Simulation summary

| compound | space group | method | volume [Å³/atom] | experimental value |
|---|---|---|---|---|
| ordered Sc₀.₈In₀.₂N | Immm | SevenNet-l3i5 (machine-learned potential) | 11.8 | - |
| 4H-zinc monoselenide | - | PBEsol | 22.4 | ZnSe (F-43m): volume = 22.76 Å³/atom (diffraction) |
| AuSn₂ | Fm3̄m | PET-OMat-S (machine-learned potential) | 26.1 | AuSn2 (Pbca): volume = 23.88 Å³/atom (diffraction) |
| CsK3Ag2Bi2 | Pm | PBE+D3(BJ) | 35.9 | - |
| arsenopyrite iron arsenide sulfide | - | PET-OMat-S (machine-learned potential) | 14.5 | volume = 14.62 Å³/atom (diffraction) |
| ordered Si₀.₇₅Ge₀.₂₅O₂ | Immm | LDA | 8.1 | - |
| Cs₂PdPt₂S₄ | C2/m | optB88-vdW | 27.0 | - |
| Cd₄MgO₆Zn | C2 | PBE | 15.4 | - |
| bct Si | I4/mmm | PET-OMat-S (machine-learned potential) | 21.6 | Si (Fd-3m): volume = 20.02 Å³/atom (diffraction) |
| rock salt hafnium(III) nitride | - | r2SCAN | 11.6 | volume = 11.53 Å³/atom (diffraction) |
| NbO₇Y₃ | Cmcm | r2SCAN | 13.1 | - |
| AsGa₃In₃PSb₄ | Cm | PBE | 30.2 | - |